scandium telluride (Sc8Te) (space group P-62m) | DFT-PBEsol | ΔHf: -0.3 eV/atom
palladium titanium germanide (PdTi2Ge2) (space group P4/mbm), (1 0 0) face, film 12.8 angstroms in thickness | optB88-vdW | WF: 3.6 eV
Ba2YOsO6 (space group Fm-3m) | DFT-HSE06 (remark: not the ground state) | largest local spin magnetic moment μ_spin: 1.687 μB [measured: ordered moment = 1.65 μB (for Os, at 3.5 K, by neutron diffraction, on a powder)]
TiMo3S5Se3 (space group P3m1), tellurium atom occupying a selenium lattice site (site 3 of 3), 1 out of 9 | rev-vdW-DF2 | near-Fermi-level density of states (DOS, window half-width ≈ 0.4 eV): 0.171 states/eV per atom